{"compound": "BaK₂MgO₈P₂", "space_group": "P3̄m1, #164", "method": "DFT (PBEsol)", "density [g/cm³]": 3.900, "average distance from each atom to its closest neighbor [Å]": 1.828, "a [Å]": 5.419, "lattice parameter c [Å]": 7.195, "mean distance between the K site and its first-shell neighbors [Å]": 2.578}
{"compound": "cobalt gallate", "space_group": "Fd3̄m, #227", "method": "DFT (PBEsol)", "density [g/cm³]": 6.022, "average distance from each atom to its closest neighbor [Å]": 1.971, "a [Å]": 8.334, "mean distance between the cobalt site and the 4 closest atoms [Å]": 1.960, "lab value": "a = 8.307 Å (partly inverse spinel, inversion parameter 0.45)"}
{"compound": "Ru₂TaTi", "space_group": "P4/mmm, #123", "method": "DFT (PBE)", "density [g/cm³]": 11.72, "average distance from each atom to its closest neighbor [Å]": 2.691, "a [Å]": 3.107, "lattice parameter c [Å]": 6.326, "mean distance between the titanium site and the 14 closest atoms [Å]": 2.868}
{"compound": "BaPd₅", "space_group": "P6/mmm, #191", "method": "DFT-LDA", "density [g/cm³]": 10.13, "average distance from each atom to its closest neighbor [Å]": 2.738, "a [Å]": 5.434, "lattice parameter c [Å]": 4.293, "mean distance between the barium site and the 18 closest atoms [Å]": 3.354, "lab value": "density = 9.66 g/cm³ (CaCu5 type, X-ray density, X-ray powder diffraction), a = 5.54, c = 4.33 Å (CaCu5 type, X-ray powder diffraction)"}
{"compound": "Pb2GaNbO6", "space_group": "P4/mmm", "method": "DFT (PBEsol)", "density [g/cm³]": 8.930, "average distance from each atom to its closest neighbor [Å]": 2.109, "a [Å]": 3.971, "lattice parameter c [Å]": 7.935, "mean distance between the gallium site and the 6 closest atoms [Å]": 1.991}
{"compound": "InLi3Se2", "space_group": "Cmme", "system": "at 1 GPa", "method": "DFT (PBEsol)", "density [g/cm³]": 3.442, "average distance from each atom to its closest neighbor [Å]": 2.561, "smallest first-neighbour distance of lithium [Å]": 2.555, "longest Li bond length in the first coordination shell [Å]": 2.698, "ΔV/V [%]": -19.72}
{"compound": "NiPb₃Y", "space_group": "Cmmm, #65", "method": "DFT (PBEsol)", "density [g/cm³]": 10.14, "average distance from each atom to its closest neighbor [Å]": 2.688, "a [Å]": 4.616, "b [Å]": 24.32, "lattice parameter c [Å]": 4.487, "mean distance between the lead site and the 3 closest atoms [Å]": 2.743}
{"compound": "O₂PbTeTi", "space_group": "P4mm, #99", "method": "DFT (PBEsol)", "density [g/cm³]": 7.211, "average distance from each atom to its closest neighbor [Å]": 2.215, "a [Å]": 3.870, "lattice parameter c [Å]": 6.375, "mean distance between the Te site and its first-shell neighbors [Å]": 2.598}
{"compound": "HfO₉Sr₃Ti₂", "space_group": "P4/mmm, #123", "method": "DFT (PBE)", "density [g/cm³]": 5.828, "average distance from each atom to its closest neighbor [Å]": 2.143, "a [Å]": 4.025, "lattice parameter c [Å]": 11.98, "mean distance between the strontium site and the 12 closest atoms [Å]": 2.839}
{"compound": "MgCu2-type Al₂Sr", "method": "DFT (PBEsol)", "density [g/cm³]": 3.407, "average distance from each atom to its closest neighbor [Å]": 3.067, "a [Å]": 8.203, "mean distance between the strontium site and the 16 closest atoms [Å]": 3.439, "lab value": "a = 8.325 Å; Al2Sr (orthorhombic, Imma): density = 3.12 g/cm³"}
{"compound": "ordered Sn₀.₅Ge₀.₅O₂", "space_group": "Cmmm, #65", "method": "DFT (PBEsol)", "density [g/cm³]": 6.546, "average distance from each atom to its closest neighbor [Å]": 1.929, "a [Å]": 6.451, "b [Å]": 6.562, "lattice parameter c [Å]": 3.060, "mean distance between the tin site and the 6 closest atoms [Å]": 2.050}
{"compound": "As₂PbSe₂Te₂", "space_group": "R3̄m, #166", "method": "rVV10", "density [g/cm³]": 6.402, "average distance from each atom to its closest neighbor [Å]": 2.918, "a [Å]": 4.151, "lattice parameter c [Å]": 40.16, "mean distance between the selenium site and the 6 closest atoms [Å]": 3.004}